DFT results

GGA-PBEsol predicts that Cd5SeTe4 (I-4) has a calculated band gap of 0.58 eV. Experimentally, Cd5SeTe4 (alloy, F-43m) has a band gap of 1.43 eV (photoluminescence).